{"compound": "ZrCuSn", "space_group": "P6_3mc, No. 186", "system": "+1.5% equibiaxial strain in (0001), other strain components zero", "method": "HSE06", "near-Fermi-level density of states (DOS, window half-width ≈ 0.2 eV) [states/eV per atom]": 0.373, "elastic strain energy [meV per atom]": 7.411, "mean in-plane stress σ∥ (positive = tensile) [GPa]": 4.115}
{"compound": "Be2Zn4Se4STe", "space_group": "P1", "method": "PET-MAD-S 1.6 (machine-learned potential)", "B0 [GPa]": 63}
{"compound": "Ba4SbICl4", "space_group": "Cm, No. 8", "system": "+1% [010] uniaxial strain", "method": "PET-OMAD-S+D3(BJ) (machine-learned potential)", "V/N [Å^3/atom]": 35.7}
{"compound": "Al2O3", "space_group": "R3m", "method": "DD-RSH-CAM", "calculated minimum vertical band gap [eV]": 7.971, "experimental value": "Al2O3 (R-3c): band gap = 9.0 eV"}
{"compound": "Ba3SrGe2Te8", "space_group": "Pm, No. 6", "method": "r²SCAN", "V/N [Å^3/atom]": 38.2}
{"compound": "Zr2TaRh", "space_group": "P4/mmm, No. 123", "method": "MS1", "ΔEf [eV atom⁻¹]": -0.39}
{"compound": "LaAuZnGa2", "space_group": "I-4m2, No. 119", "method": "PET-OMat-S (machine-learned potential)", "ΔEf [eV atom⁻¹]": -0.61}
{"compound": "Mg2Y3Sn", "space_group": "P-3m1, No. 164", "method": "HSE06", "near-Fermi-level density of states (DOS, window half-width ≈ 0.2 eV) [states/eV per atom]": 0.470, "modulus of rigidity (Hill average) [GPa]": 32.87, "Hill-averaged Young's modulus [GPa]": 81.47, "C11 [GPa]": 113.2, "C12 [GPa]": 29.55, "C13 [GPa]": 14.62}
{"compound": "Ba2PtO4", "space_group": "Cmmm", "method": "SG4", "calculated E_gap [eV]": 0.30}
{"compound": "Na2ScPS4", "space_group": "P2/m, No. 10", "method": "MACE-MPA-0 (machine-learned potential)", "modulus of rigidity (Hill average) [GPa]": 31.83, "Hill-averaged Young's modulus [GPa]": 78.52, "Poisson's ratio νH in the Hill approximation": 0.233, "polycrystalline P-wave velocity [km s⁻¹]": 5.920, "speed of sound (shear waves, polycrystal) [km s⁻¹]": 3.491, "θD^el [K]": 425.1}
{"compound": "Ca2La2Ag2SeS5", "space_group": "Cm, No. 8", "method": "PBEsol", "remark": "doubtful", "ε(0)": 17.2}
{"compound": "MgLaGa2", "space_group": "P4/mmm, No. 123", "method": "r²SCAN", "near-Fermi-level density of states (DOS, window half-width ≈ 0.2 eV) [states/eV per atom]": 0.388}
{"compound": "TiMo2Ru", "space_group": "Immm", "method": "r²SCAN", "near-Fermi-level density of states (DOS, window half-width ≈ 0.2 eV) [states/eV per atom]": 0.613, "mean Fermi velocity ⟨vF⟩ [10⁵ m/s]": 5.788, "orientationally averaged unscreened plasma frequency [eV]": 6.363, "product of resistivity and electron mean free path, averaged over directions [10⁻¹⁶ Ω m²]": 8.049}
{"compound": "Ti6Nb2VZn3", "space_group": "Cmmm, No. 65", "system": "+2.4% equibiaxial strain in (001), other strain components zero", "method": "r2SCAN+SOC", "calculated E_gap [eV]": 0.00}
{"compound": "MgIn2Cl4", "space_group": "C2/m, No. 12", "method": "rVV10", "remark": "without LO-TO splitting", "maximum zone-center phonon frequency (no LO-TO splitting) [cm^-1]": 281}
{"compound": "ordered Na0.75Li0.25Br", "space_group": "Pm-3m, No. 221", "method": "r²SCAN", "remark": "doubtful: the cell and its end members may not have kept one structure", "formation energy referenced to the Fm-3m phases of NaBr and LiBr [meV per atom]": 17.30}
{"compound": "Si2CN4", "space_group": "Aea2", "system": "+0.75% shear strain between [001] and [100]", "method": "r²SCAN", "softest optical mode frequency at q = 0 (negative if unstable) [cm^-1]": 98.88, "relative permittivity εr (electronic contribution, averaged over directions)": 3.343, "polarization-averaged long-wavelength refractive index": 1.828}
{"compound": "Ga2Al3P3As2", "space_group": "R3m, No. 160", "method": "v2-sregTM", "calculated E_gap [eV]": 1.35}
{"compound": "HfFeNiSi2", "space_group": "I-4m2", "system": "-1.6% uniaxial strain along [001]", "method": "PET-OMat-S (machine-learned potential)", "remark": "without LO-TO splitting", "maximum zone-center phonon frequency (no LO-TO splitting) [cm^-1]": 522}
{"compound": "Sr6ZrO8", "space_group": "Fm-3m", "system": "at 2 GPa", "method": "r²SCAN", "cell length a [Å]": 10.09, "theoretical density [g/cc]": 4.811, "mean NN distance [Å]": 2.343, "minimum first-shell coordination distance d_min of O [Å]": 2.137, "largest O–ligand distance in the first coordination shell [Å]": 2.523, "volumetric change [%]": -2.029}
{"compound": "SrMg2Ti2O7", "space_group": "Imm2, No. 44", "system": "-1% [100] uniaxial strain", "method": "LDA", "calculated E_gap [eV]": 2.14}
{"compound": "BaIr2Pd", "space_group": "R3m", "method": "WC", "near-Fermi-level density of states (DOS, window half-width ≈ 0.2 eV) [states/eV per atom]": 1.085, "mean Fermi velocity ⟨vF⟩ [10⁵ m/s]": 2.330}
{"compound": "Y2NiZnSi2", "space_group": "Pmm2, No. 25", "system": "at 10 gigapascals", "method": "AM05", "remark": "doubtful: it relaxed to a cell whose proportions differ from the given one's by over 8%", "V/N [Å^3/atom]": 16.4}
{"compound": "C54 TiGe2", "space_group": "Fddd", "system": "-2% biaxial strain in the (100) plane", "method": "PET-OMat-S (machine-learned potential)", "softest optical mode frequency at q = 0 (negative if unstable) [cm^-1]": 91.17}